How well do first-principles methods describe SmFeO3 (Pnma)?

Volume
- calculated, r²SCAN: 11.69 Å³/atom
- calculated, SevenNet-0 (machine-learned potential): 12.08 Å³/atom
- calculated, PBEsol: 10.71 Å³/atom
- experiment: 11.64 Å³/atom (296 K, diffraction)
- experiment: 11.63 Å³/atom (diffraction)

Density
- calculated, PBEsol: 7.88 g/cm³
- experiment: 7.257 g/cm³ (perovskite, from unit-cell volume)

Formation energy
- calculated, PBEsol: -2.299 eV/atom
- calculated, r²SCAN: -2.568 eV/atom
- experiment: -1355 kJ/mol, or -2.809 eV/atom (formation enthalpy, 298.15 K, solid-state electrochemical cells and DSC)
- experiment: -1367 kJ/mol, or -2.834 eV/atom (formation enthalpy, compiled experimental thermochemistry)

Band gap
- calculated, r²SCAN: 0.00 eV
- calculated, PBEsol: 0.00 eV
- experiment: 2.06 eV (optical gap)